First-principles data

| Crystal | Space group | System | Theory | Remark | Result | observed |
|---|---|---|---|---|---|---|
| CsRbCaCl4 | I4mm | +2.4% biaxial strain in the (001) plane | DFT (r2SCAN) | - | calculated smallest valence-to-conduction band gap at the same k-point 5.698 eV | - |
| In3P2Sb | I-4m2, #119 | at a pressure of 3 GPa | r2SCAN+rVV10 | - | calculated band-gap energy 0.52 eV | - |
| Ga3Al2BP6 | P3m1, #156 | keeping the Ga3Al2BAs6 lattice | hybrid DFT (HSE06) | - | lowest zone-centre optic mode frequency (negative when imaginary) 59.18 cm^-1 | - |
| ZrTaIr2 | Pm, #6 | - | DFT-PBEsol | - | lowest zone-centre optic mode frequency (negative when imaginary) 96.96 cm^-1; λep 0.626; electronic mean free path at T = 300 K 5.083 nm | - |
| Rb2PbZnF6 | Fm-3m, #225 | - | BLYP | - | calculated smallest valence-to-conduction band gap at the same k-point 4.715 eV | - |
| HfNb2Mo3 | P4/mmm, #123 | - | PET-OMAD-S (machine-learned potential) | - | enthalpy of formation -0.07 eV atom⁻¹ | - |
| boron monosulfide | Fmm2, #42 | keeping the BSe lattice | HSE06+D3 | without LO-TO splitting | highest Γ-point phonon frequency 991 cm^-1 | unstrained BS (rhombohedral layered r-BS, R-3m): highest zone-centre phonon 1041 cm⁻¹ (powder, Raman scattering) |
| wurtzite zinc monoxide | - | - | BLYP | - | lowest zone-centre optic mode frequency (negative when imaginary) 84.40 cm^-1 | - |
| V6Mo3Al2Zn | Immm, #71 | - | hybrid DFT (HSE06) | - | atomic volume 13.9 Å³ per atom | - |
| open-framework elemental silicon (Si24) | - | under uniaxial strain of +1.6% in the [010] direction | SevenNet-l3i5 (machine-learned potential) | - | strain energy 2.120 meV per atom; axial stress under uniaxial loading (tensile positive) 1.937 GPa | - |
| Cs3RbAu4 | Pm-3m, #221 | - | r2SCAN-L | - | CBM effective mass 0.38 mₑ | - |
| La4C3 | I-43d | - | SevenNet-l3i5 (machine-learned potential) | without LO-TO splitting | highest Γ-point phonon frequency 370 cm^-1 | - |